First-principles data

| Crystal | Space group | System | Functional | Remark | Result | experiment |
|---|---|---|---|---|---|---|
| Ga2MgNb | P4/mmm, No. 123 | - | DFT (LDA) | - | B_0 118 GPa | - |
| MnP | Cmcm | - | TM | doubtful: the cell isn't fully relaxed | density of states within about 0.2 eV of the Fermi energy 0.721 states/eV per atom; average v_F 2.215 10⁵ m/s | - |
| As3Cd2CsMg2 | Pmmm, No. 47 | - | DFT-PBEsol | - | v_t (polycrystal) 1.947 km/s; Θ_D (elastic) 215.6 K | - |
| ordered Hf1.25Zr0.75O | Cm, No. 8 | - | DFT (LDA) | - | density of states within about 0.4 eV of the Fermi energy 0.444 states/eV per atom | - |
| Zr3Rh6Fe2Co | C2/m | - | DFT-r2SCAN | not the ground state; doubtful | minimum optical phonon frequency ω_min at the Γ point (imaginary modes negative) 76.73 cm-1 | - |
| C15 TiCo2 | Fd-3m | +1.8% shear strain between [001] and [110] | DFT-PBEsol | - | density of states within about 0.2 eV of the Fermi energy 1.382 states/eV per atom; E_strain 1.692 meV atom⁻¹; shear stress σ_s 2.558 GPa | - |
| CaCu4In | F-43m, No. 216 | - | DFT-PBEsol | - | formation energy from the elements -0.18 eV atom⁻¹ | - |
| thortveitite-type Ge2O7Sc2 | C2/m, No. 12 | - | optB86b-vdW | doubtful: it includes the strain energy of another functional's geometry | formation energy from the elements -2.73 eV atom⁻¹ | - |
| Cl2ILi | P63/mmc, No. 194 | - | DFT-HSE06 | doubtful: it includes the strain energy of another functional's geometry | formation energy from the elements -1.01 eV atom⁻¹ | - |
| Co4GaY | F-43m, No. 216 | -3% uniaxial strain along [001] | LDA+SOC | - | density of states within about 0.2 eV of the Fermi energy 1.521 states/eV per atom; maximum atom-resolved spin moment 1.050 Bohr magnetons; maximum on-site orbital magnetic moment (absolute value) 0.088 Bohr magnetons | unstrained Co4GaY (alloy, P6/mmm): ordered moment 1.6 μB (for Co, 2 K, powder neutron diffraction) |
| Ba3O9Sc2Zr | P-3m1, No. 164 | - | MACE-MPA-0 (machine-learned potential) | - | B_0 122 GPa | - |
| R-Nb2O5 | C2/m, No. 12 | +1% uniaxial strain along [010] | DFT-r2SCAN | - | volume per atom 14.1 Å^3/atom | unstrained Nb2O5 (C2/m): volume 14.64 Å³/atom (diffraction) |
| PtSe4Ti | P-3m1, No. 164 | - | r2SCAN+D3(BJ) | - | volume per atom 21.8 Å^3/atom | - |
| CuHgTi2 | P4/mmm, No. 123 | - | DFT-r2SCAN | - | frequency of the highest optical mode at Γ in the computed cell 290.3 cm-1 | - |
| AlPtSr2 | R3m, No. 160 | +2% uniaxial strain along [11-20], other dimensions held | DFT-r2SCAN | without LO-TO splitting | ω_max(Γ) 287 cm-1 | - |
| RuPt5Al6 | C2/m | - | MACE-MPA-0 (machine-learned potential) | - | Θ_D (elastic) 309.8 K | - |
| CdCu2PbS2Se2 | Fmm2, No. 42 | - | rMGGAC | - | computed VBM–CBM gap 0.00 eV | - |
| PtZn3 | P-6m2 | - | DFT-r2SCAN | - | ρ(300 K) 9.1 uOhm cm | - |
| Br2Mg | R-3m, No. 166 | - | DFT (LDA) | without LO-TO splitting | ω_max(Γ) 314 cm-1 | - |
| CaGeI4 | C2/m, No. 12 | - | r2SCAN+rVV10 | - | volume per atom 37.9 Å^3/atom | - |
| ordered Sn0.5Si0.5O2 | I-4, No. 82 | +1.5% biaxial strain in the (001) plane | MACE-MPA-0 (machine-learned potential) | - | volume per atom 18.9 Å^3/atom | - |
| Ge2IrMg4Rh | P-6m2, No. 187 | - | DFT (LDA) | - | volume per atom 16.8 Å^3/atom | - |
| MgBeSe2 | I-42d | - | DFT-PBEsol | - | formation energy from the elements -0.97 eV atom⁻¹ | - |
| Lu2B3C | Imm2 | - | DFT-r2SCAN | - | formation energy from the elements -0.67 eV atom⁻¹ | - |